Compound & Space group & System & experimental value & Method & Remark & Volume per atom [Å³ per atom] \\
\hline
La₂Sr & I4/mmm & - & - & vdW-DF3-opt2 & - & 40.1 \\
ordered Al₀.₅Ga₀.₅P₀.₂₅As₀.₅Sb₀.₂₅ & P1 & - & - & WC & - & 23.7 \\
Ga₂Cu₄PtNi₅ & C2/m & - & - & HSEsol & doubtful: it relaxed to a cell whose proportions differ from the given one's by over 8% & 11.5 \\
CsKLi2ZrSe4 & P2 & -2% uniaxial strain along [100] & - & DFT-PBEsol & - & 29.3 \\
Ba3Sc2Cu2O5S2 & I4/mmm & - & - & DFT-HSE06 & - & 16.7 \\
rock-salt ZnO & Fm-3m & - & ZnO (P63mc): volume = 11.90 Å³/atom (293 K, diffraction) & vdW-DF-cx & - & 9.8 \\
CoMo₂Ti₃ & P4/mmm & - & - & mBEEF & - & 14.7 \\
Cs₂Se (caesium selenide) & Fdd2 & - & - & PBEsol+D3 & - & 45.0 \\
Sr3Ag2Mg2P4 & P-3m1 & +1% biaxial strain in the (10-10) plane & - & PET-OMAD-S (machine-learned potential) & - & 23.0 \\
LaMg₂S₃ & P3̄m1 & - & - & DFT-r2SCAN & - & 20.3 \\
chalcopyrite magnesium silicon nitride & - & pressurized to 20 GPa & - & WC & - & 9.6 \\
cubic BAs & F-43m & - & volume = 13.63 Å³/atom (diffraction) & DFT-PBEsol & - & 13.5 \\